First-principles data

Task: estimate the DFT-PBEsol result for La2Pd4SiSn3 (space group P-4m2).
Answer: cell volume per atom 21.1 Å3/atom

Task: estimate the DFT-PBEsol result for Pb2SeTe2 (space group Cmcm).
Answer: cell volume per atom 30.9 Å3/atom

Task: estimate the PET-OMat-S (machine-learned potential) result for Ba2Nb5O9 (space group P4/mmm) (+3% biaxial strain in the (001) plane).
Answer: cell volume per atom 14.4 Å3/atom
As measured, unstrained Ba2Nb5O9 (P4/mmm) has a volume of 13.29 Å³/atom (diffraction).

Task: estimate the DFT (r2SCAN) result for AuSbSn (space group P4/nmm).
Answer: cell volume per atom 25.9 Å3/atom

Q: What does rVV10 give for C17H15NO4 (space group P1)?
A: The cell volume per atom is 9.2 Å3/atom.
In experiments on it, the volume is 10.02 Å³/atom (293 K, diffraction).

Q: What does CHGNet 0.3.0 (machine-learned potential) give for F6MgZn2 (space group P-31m)?
A: The cell volume per atom is 11.8 Å3/atom.

Q: What does DFT-PBEsol give for zincblende InN?
A: The cell volume per atom is 15.5 Å3/atom.
Measurements on InN (P63mc) find a volume of 15.39 Å³/atom (diffraction).

Q: What does DFT-PBEsol give for GdMnSi (space group P4/nmm) (+0.5% biaxial strain in the (100) plane)?
A: The cell volume per atom is 18.0 Å3/atom.

Q: What does DFT (r2SCAN) give for As6NbO12 (space group R-3)?
A: The cell volume per atom is 15.0 Å3/atom.

Q: What does DFT-PBEsol give for GeInP (space group P3m1) (-1.5% biaxial strain in the (0001) plane)?
A: The cell volume per atom is 24.0 Å3/atom.

Task: estimate the rVV10 result for C24H14N2O2S2 (space group P21/c).
Answer: cell volume per atom 9.9 Å3/atom
Measurements on C24H14N2O2S2 (P21/c) find a volume of 10.27 Å³/atom (100 K, diffraction).

Q: What does r2SCAN+rVV10 give for NbNiSi3 (space group Cmmm) (+1.6% uniaxial strain along [001])?
A: The cell volume per atom is 14.3 Å3/atom.